DFT results

In experiments on CaS (Fm-3m), the volume is 23.03 Å³/atom (diffraction).
Q: What does DFT (PBEsol) give for NaCl-type CaS?
A: The atomic volume is 22.5 A^3/atom.

Task: estimate the PBE+D3(BJ) result for HfSnO4 (space group P-3m1) (biaxially strained by -1% in the (0001) plane).
Answer: εzz (z normal to the (0001) plane) 0.658 %

Q: What does DFT (PBE) give for Be3Ga (space group P-6m2) (remark: doubtful: it includes the strain energy of another functional's geometry)?
A: The formation energy is 0.37 eV/atom.

Task: estimate the PET-MAD-S 1.6 (machine-learned potential) result for BaLi4La (space group F-43m).
Answer: bulk modulus K 14 GPa